Simulation summary

Q: What does PBE give for Ca₂CdZnSe₄ (P4/mmm)?
A: The volume is 24.4 Å³/atom.

Task: estimate the PW91 result for δ-Al₃Ni₂ (+1.6% uniaxial strain along [0001], other dimensions held).
Answer: density of states within about 0.2 eV of the Fermi level 0.269 states/eV per atom

Q: What does r2SCAN+rVV10 give for Sn₃Ge₂ (R3̄m) (remark: doubtful: it includes the strain energy of another functional's geometry)?
A: The formation energy is 0.39 eV/atom.

Task: estimate the PET-OMAD-S (machine-learned potential) result for α-disodium disulfide (P6̄2m) (at 1 GPa) (remark: without LO-TO splitting).
Answer: highest zone-center phonon frequency 468 cm-1
When NaS (P63/mmc) at ambient pressure is measured, the highest zone-centre phonon is 450 cm⁻¹ (powder, Raman).

Task: estimate the PBE+D3(BJ) result for BiSbSeTe₂ (R3m) (+1.2% uniaxial strain along [0001]).
Answer: mean transverse strain -0.310 %

Q: What does MACE-MPA-0 (machine-learned potential) give for Ag₁₀Cu₂Sn₃Sb (Pm)?
A: The bulk modulus is 69 GPa.

Task: estimate the PBE result for AgCuNiSn (F-43m) (+0.5% biaxial strain in the (001) plane).
Answer: volume 15.4 Å³/atom

Task: estimate the PBEsol result for Cd2As2O7 (Fd-3m).
Answer: formation energy -1.25 eV/atom

Task: estimate the PBE result for Sb₂S₂Te (I4/mmm) (at 6 GPa).
Answer: volume 23.4 Å³/atom

Task: estimate the mBJ result for 15R-ZnS (R3m) (-2.4% uniaxial strain along [11-20]).
Answer: mean electron effective mass 0.27 m_e
In the lab, unstrained ZnS (phase not stated) shows an electron mass of 0.28 m_e (300 K).

Task: estimate the PBEsol result for In₂Al₃P₅ (Imm2).
Answer: volume 22.3 Å³/atom

Task: estimate the PBE+D3(BJ) result for 2H-tungsten(IV) selenide (+2.4% biaxial strain in the (0001) plane, other dimensions held).
Answer: calculated smallest direct gap 1.295 eV
Measurements on unstrained WSe2 (2H, P63/mmc) find a smallest direct gap of 1.71 eV (77 K, A exciton transition energy, exciton binding not added).

Task: estimate the PBE result for Ti4WC5 (R-3m) (+0.8% biaxial strain in the (0001) plane).
Answer: density of states within about 0.2 eV of the Fermi level 0.259 states/eV per atom, energy relative to the unstrained cell 2.281 meV/atom and mean in-plane stress, positive in tension 4.501 GPa

Task: estimate the PBE result for a nanosheet of Ga₂TeSe (remark: doubtful).
Answer: electron affinity 4.35 eV

Q: What does CHGNet 0.3.0 (machine-learned potential) give for LaAgSn₂O₆ (P4/mmm) (at 8 GPa)?
A: The volume is 13.0 Å³/atom.

Task: estimate the GFN1-xTB (tight binding) result for CoNiSi₄ (P4/mmm) (-4.5% biaxial strain in the (001) plane, other dimensions held) (remark: without LO-TO splitting).
Answer: highest zone-center phonon frequency 446 cm-1